monoclinic ordered In0.25Al0.75N in Cm, +3% uniaxial strain along [010] by HSE06@PBE → calculated band gap 3.50 eV
orthorhombic calcium nickel vanadium oxide (CaNiV2O7) in Pmmn by PBE+U → calculated gap between filled and empty bands at the mesh's k-points, which can be wider than the band gap (0 if under 0.1 eV) 0.00 eV
orthorhombic lutetium nickel germanide (Lu3Ni2Ge3) in Cmcm by GGA-PBE → volume 18.1 Å³ per atom
α-quartz silica, at 5 GPa by r²SCAN → calculated smallest direct gap 6.918 eV [experimental value: SiO2 (P42/mnm) at ambient pressure: optical gap = 8.75 eV (single crystal, 290 K, optical absorption threshold)]
ScAlO3 in R-3 by WC → bulk modulus 208 GPa [experimental value: ScAlO3 (Pnma): bulk modulus = 218 GPa (isothermal equation of state from diffraction to 5.2 GPa)]
LiAg3Ir2O6 in C2/m by HSE → net moment 0.17 μB per atom
monoclinic HfSnS2Se2 in P2/m by PBE+D3(BJ) → shortest distance from Hf to its first shell of neighbours 2.546 Å, longest distance from Hf to its first shell of neighbours 2.721 Å
L10 PdPt in P4/mmm by revPBE → volume 15.6 Å³ per atom
PbAl2B2O7 in R32 by LDA → hole mass (harmonic mean over directions) 3.629 m_e
NiAs-type PtSn in P63/mmc, +1% uniaxial strain along [11-20] by r²SCAN (remark: doubtful: it includes the strain energy of another functional's geometry) → energy relative to the unstrained cell 1.369 meV/atom
Ta3VS10 in P4mm by GGA-PBE → lattice constant a 6.414 Å, lattice constant c 11.34 Å, density 3.254 g/cm³, mean distance to the nearest neighbour 2.294 Å, shortest distance from Ta to its first shell of neighbours 2.231 Å, longest distance from Ta to its first shell of neighbours 2.364 Å
L12 Zr3Al by PET-OMat-S (machine-learned potential) → volume 21.0 Å³ per atom [experimental value: volume = 21.18 Å³/atom (diffraction)]
Bi2BrICl4, atomically thin sheet, +1.5% biaxial strain in its plane by RPBE (remark: doubtful) → ionization potential 7.34 eV
HfSi2C3 in P3m1 by r2SCAN+rVV10 → calculated band gap 0.00 eV
V3S4 in C2/m, spins alternating (010) planes by GGA-PBEsol → net moment 0.00 μB per atom
trigonal BiAsS2 in P3m1, on the lattice of BiAsSe2 by PBE+D3(BJ) → calculated band gap 0.00 eV
monoclinic HfTi3Si3Ge in Pm by GGA-PBE → shortest distance from Ti to its first shell of neighbours 2.561 Å, longest distance from Ti to its first shell of neighbours 2.849 Å
hexagonal GaNbSe2Te2 in P-6m2 by r2SCAN+D3(BJ) → density of states within about 0.2 eV of the Fermi level 1.096 states/eV per atom
cubic ordered Ge0.5Si0.5O2 in F-43m by HSE06@PBE → calculated smallest direct gap 5.948 eV
ZnLa2P2Te in P-6m2, -0.75% biaxial strain in the (0001) plane by GGA-PBE → energy relative to the unstrained cell 0.895 meV/atom, mean in-plane stress, positive in tension -0.529 GPa
trigonal lithium silver chloride (Li5AgCl6) in P-3m1, -3% uniaxial strain along [1-100] by PET-MAD-S 1.6 (machine-learned potential) → energy relative to the unstrained cell 2.601 meV/atom, uniaxial stress, positive in tension -1.607 GPa
rhombohedral lanthanum lutetium aluminum oxide (La2LuAlO6) in R-3 by GGA-PBE → lattice constant a 5.717 Å, lattice constant c 13.68 Å, density 7.409 g/cm³, mean distance to the nearest neighbour 2.058 Å, shortest distance from Lu to its first shell of neighbours 2.175 Å, longest distance from Lu to its first shell of neighbours 2.175 Å
trigonal PbSiCSn in P3m1 by PET-MAD-S 1.6 (machine-learned potential) (remark: without LO-TO splitting) → top optical phonon 728 cm⁻¹
Ba3GaPO7 in P63mc by GGA-PBEsol → calculated band gap 3.29 eV